First-principles data

Compound  Space group  Theory  Mean atomic volume [Å³/atom]  experiment
Rb2NaLiCu2As2  No. 6  HSE  27.4  -
ZnGeO3  Pnma  HSE  9.2  -
Sb2WO6  No. 12  GGA-PBEsol  13.7  Sb2WO6 (P-1): volume 14.04 Å³/atom (295 K, diffraction)
TiSb3P  No. 6  GGA-PBEsol  23.3  -
AuGaTe2  I-42d  GGA-PBEsol  29.5  -
La8As5S3  No. 166  r²SCAN-L  27.9  -
Sr2MgP2  No. 36  GGA-PBEsol  26.2  -
La3NTeSe  No. 11  GGA-PBEsol  29.5  -